Calculated properties

1. PbTi3O7 (space group Cm): HSE (remark: without LO-TO splitting) top optical phonon 862 cm⁻¹
2. monoclinic CaNb<sub>2</sub>O<sub>6</sub> (space group C2/m): r2SCAN+U (remark: without LO-TO splitting) top optical phonon 862 cm⁻¹ [measured: CaNb2O6 (Pbcn): highest zone-centre phonon 904 cm⁻¹ (powder, FT-Raman at room temperature)]
3. tetragonal NaBaMgGaSe<sub>4</sub> (space group I-4): r²SCAN (remark: without LO-TO splitting) top optical phonon 299 cm⁻¹
4. monoclinic NaNbO<sub>3</sub> (space group Pc): GGA-PBEsol (remark: without LO-TO splitting) top optical phonon 903 cm⁻¹
5. rhombohedral CaMn(CO<sub>3</sub>)<sub>2</sub> (space group R-3): r2SCAN+U (remark: without LO-TO splitting) top optical phonon 1433 cm⁻¹
6. Bi2O3 (space group R-3c): r2SCANh (remark: without LO-TO splitting) top optical phonon 551 cm⁻¹
7. monoclinic HfP<sub>2</sub>O<sub>7</sub> (space group P2<sub>1</sub>/c): r²SCAN (remark: without LO-TO splitting) top optical phonon 1273 cm⁻¹
8. Li5Cu3Ti3GeO12 (space group P-1): r2SCAN+U (remark: without LO-TO splitting) top optical phonon 761 cm⁻¹
9. Hg<sub>2</sub>Ta<sub>2</sub>O<sub>7</sub> pyrochlore: r2SCANh (remark: without LO-TO splitting) top optical phonon 920 cm⁻¹
10. triclinic Sb<sub>3</sub>O<sub>3</sub>(BO<sub>3</sub>) (space group P-1): HSE (remark: without LO-TO splitting) top optical phonon 1343 cm⁻¹
11. monoclinic CaBeSiO<sub>4</sub> (space group Cc): r²SCAN (remark: without LO-TO splitting) top optical phonon 1037 cm⁻¹
12. johachidolite (CaAlB<sub>3</sub>O<sub>7</sub>): r²SCAN (remark: without LO-TO splitting) top optical phonon 1242 cm⁻¹
13. rhombohedral Na<sub>2</sub>Sn<sub>2</sub>Br<sub>3</sub>Cl<sub>3</sub> (space group R3): r2SCAN+rVV10 (remark: without LO-TO splitting) top optical phonon 220 cm⁻¹
14. orthorhombic GaAlO<sub>3</sub> (space group Pna2<sub>1</sub>): r²SCAN (remark: without LO-TO splitting) top optical phonon 855 cm⁻¹
15. tetragonal ZnAlON (space group I4<sub>1</sub>md): r2SCANh (remark: without LO-TO splitting) top optical phonon 771 cm⁻¹
16. triclinic Ga<sub>3</sub>AlGeTe<sub>4</sub> (space group P1): r2SCANh (remark: without LO-TO splitting) top optical phonon 353 cm⁻¹
17. orthorhombic LiBF<sub>4</sub> (space group Cmcm): r2SCAN+rVV10 (remark: without LO-TO splitting) top optical phonon 1176 cm⁻¹
18. orthorhombic Mg<sub>3</sub>Al<sub>2</sub>Si<sub>6</sub>O<sub>18</sub> (space group Cccm): r²SCAN (remark: without LO-TO splitting) top optical phonon 1187 cm⁻¹
19. monoclinic LiNb<sub>3</sub>O<sub>5</sub>F<sub>6</sub> (space group C2/c): r2SCANh (remark: without LO-TO splitting) top optical phonon 873 cm⁻¹
20. monoclinic Na<sub>10</sub>Cu<sub>5</sub>Ti<sub>4</sub>SnO<sub>20</sub> (space group C2/m): r2SCAN+U (remark: without LO-TO splitting) top optical phonon 649 cm⁻¹
21. monoclinic InAlTe<sub>3</sub> (space group Cc): r2SCANh (remark: without LO-TO splitting) top optical phonon 341 cm⁻¹
22. rhombohedral KTe<sub>2</sub>O<sub>6</sub> (space group R-3m): r²SCAN (remark: without LO-TO splitting) top optical phonon 771 cm⁻¹
23. cubic AlN (space group I-43d): r²SCAN (remark: without LO-TO splitting) top optical phonon 741 cm⁻¹ [measured: AlN (F-43m): highest zone-centre phonon 646 cm⁻¹ (film, infrared spectroscopic ellipsometry)]
24. Lu4B6O15 (space group R3): r²SCAN (remark: without LO-TO splitting) top optical phonon 1342 cm⁻¹